AlGaPAs (space group Pmm2), neutral antisite arsenic on the phosphorus sublattice, 32-atom host supercell | HSE06@PBE | computed largest gap near E_F 1.883 eV | computed electronic gap between occupied and empty levels 1.883 eV
Ti2HfCN2 (space group Imm2), neutral Ti-on-Hf antisite, 30-atom cell, from the pure elements | GGA-PBEsol | formation energy 0.10 eV
Heusler TiRu2Al (space group Fm-3m) | MACE-MPA-0 (machine-learned potential) | V/N 14.3 A^3/atom
GeZrO4(100) surface (space group Cmmm), t_film = 9.8 Å | GGA-PBE | electron affinity χ 6.90 eV
monoclinic ZrO2(001) surface (space group P21/c), t_film = 7.8 Å | LDA | electron affinity χ 3.71 eV; vs experimental value: ZrO2 (phase not stated): electron affinity 2.5 eV
CsSrICl2 (space group P4mm) | GGA-PBE | V/N 43.6 A^3/atom
Nb2Cr2CN (space group P4mm), cobalt-on-chromium substitution (next to 1 N), 1/8 substitution | LDA | lattice constant a 3.027 Å | c 7.127 Å | mean distance between the dopant and the closest atom 1.880 Å | change in average atomic volume -0.205 %
ilmenite-type LiNbO3 (space group R-3), neutral missing niobium atom, 40-atom supercell, elemental reference states | GGA-PBE (remark: doubtful: it includes the strain energy of another functional's geometry) | formation energy 15.76 eV
SnSi2CGe2 (space group Imm2), (010) surface, 3.8 Å film | GGA-PBEsol | vacuum work function 4.57 eV
CdAl2Se4 (space group I41/amd), silver-on-cadmium substitution, 1/4 substitution | r²SCAN | computed largest gap near E_F 1.962 eV | computed electronic gap between occupied and empty levels 0.000 eV; vs experimental value: undoped CdAl2Se4 (I-4): band gap 3.08 eV (13 K, optical energy gap)
HfZrS4(010) surface (space group P21/m), t_film = 5.6 Å | GGA-PBEsol | electron affinity χ 4.32 eV
MgS, (001) surface slab, ~10 Å thick, outermost Mg replaced by Sr | GGA-PBE | electron affinity χ 2.52 eV
Ni3Sn2Sb2(110) surface (space group C2/m), t_film = 11.3 Å | GGA-PBE (remark: doubtful: it includes the strain energy of another functional's geometry) | surface energy 0.70 J/m^2
CaMg4Y (space group F-43m), cadmium-on-magnesium substitution, 1/16 substitution | GGA-PBEsol | lattice constant a 8.543 Å | mean dopant–neighbour distance over the 6 closest atoms 2.985 Å | change in average atomic volume -1.130 %
In3PSb2 (space group P3m1), magnesium-on-indium substitution (next to 1 P and 3 Sb), 1/12 substitution | GGA-PBE | substitutional energy -0.08 eV
MoFe2B4 (space group Immm), (001) surface, 18.8 Å film | r²SCAN (remark: doubtful) | vacuum work function 4.36 eV
ZnGeBr6 (space group R3) | PBEsol+D3 | hole effective mass (harmonic mean over directions) 1.051 m_0 | isotropic shear modulus μ (Hill approximation) 12.74 GPa | Hill Young's modulus E_H 32.08 GPa | C11 54.16 GPa | C12 19.60 GPa
WMo3Te8 (space group Pmm2), neutral antisite molybdenum on the tellurium sublattice (site 3 of 4), 24-atom supercell, elemental reference states | rev-vdW-DF2 | formation energy 4.15 eV
RhCo(11-20) surface (space group R-3m), t_film = 4.0 Å | CHGNet 0.3.0 (machine-learned potential) | surface energy 1.90 J/m^2
tetragonal CsAuI3 | GGA-PBEsol | E_f -1.01 eV per atom
Hf3ZrO8 (space group I-42m), neutral missing oxygen atom (next to 2 Hf), 24-atom supercell, elemental reference states | GGA-PBEsol | formation energy 6.22 eV
CuCoAl2 (space group P4/mmm) | MACE-MPA-0 (machine-learned potential) | V/N 12.3 A^3/atom
YSc2N3(110) surface (space group I4/mmm), t_film = 6.9 Å | GGA-PBEsol | electron affinity χ 3.17 eV
Li3Ag (space group Fm-3m) | PET-OMAD-S (machine-learned potential) | isotropic shear modulus μ (Hill approximation) 8.35 GPa | Hill Young's modulus E_H 22.66 GPa | highest Gamma-point phonon wavenumber of the calculated cell 351.9 cm-1 | Poisson's ratio (Voigt–Reuss–Hill average) 0.357
TiNbCu2(100) surface (space group P2/m), t_film = 4.8 Å | r²SCAN (remark: doubtful: it includes the strain energy of another functional's geometry) | surface energy 2.22 J/m^2
bcc In(110) surface, t_film = 10.8 Å | PBE+D3 (remark: doubtful: it includes the strain energy of another functional's geometry) | surface energy 0.46 J/m^2; vs experimental value: In (I4/mmm): mean surface energy 0.6 J/m²
Be (space group P63/mmc), (11-20) surface, 10.2 Å film | GGA-PBE | average distance from each atom to its closest neighbor 2.176 Å | slab thickness d between the centres of the outermost atoms 8.899 Å | shortest nearest-neighbor distance 2.160 Å
rutile TiO2 | HSE | computed energy band gap 3.37 eV; vs experimental value: band gap 3.0 eV (rutile, bulk)
TiSnS3Se (space group P3m1), bromine-on-selenium substitution, 1/4 substitution | r2SCAN+D3(BJ) (remark: doubtful) | computed largest gap near E_F 0.509 eV
PtAs2, (001) surface slab, ~11 Å thick, outermost As replaced by P | GGA-PBEsol | average distance from each atom to its closest neighbor 2.452 Å | out-of-plane distance between the outermost atoms 9.405 Å | shortest interatomic distance between a substituted site and the remainder of the film 2.302 Å
CdHgZnS3 (space group Cm) | Stillinger-Weber (force field) | V/N 23.1 A^3/atom
MgB2Si2 (space group Pnnm) | LDA | density of states within about 0.4 eV of the Fermi energy 0.276 states/eV per atom